Computed values

Task: estimate the PBEsol result for intermetallic Sc₂Rh₃Ga [P3̄m1].
Answer: atomic volume 15 Å³/atom

Task: estimate the r²SCAN result for ZrMnIrSi [F-43m].
Answer: atomic volume 14 Å³/atom

Task: estimate the r²SCAN result for IrZnIn2 [P63/mmc].
Answer: atomic volume 18 Å³/atom

Task: estimate the PBEsol+D3(BJ) result for Ca₃PClI₂ [P4/mmm].
Answer: atomic volume 29 Å³/atom

Q: What does HSE06 give for the strontium hafnium zirconium oxide Sr₂HfZrO₆ [I4/m]?
A: The atomic volume is 14 Å³/atom.

Task: estimate the r²SCAN result for the lanthanum niobium oxide LaNbO₄ [Cmc2₁].
Answer: atomic volume 14 Å³/atom
Experiment gives LaNbO4 (C2/c) a volume of 13.95 Å³/atom (diffraction).

Task: estimate the PBEsol result for intermetallic NbMo₂Pt [Ama2].
Answer: atomic volume 16 Å³/atom

Q: What does SevenNet-l3i5 (machine-learned potential) give for intermetallic Mg₃Y₃RhPd₂ [P6̄2m]?
A: The atomic volume is 22 Å³/atom.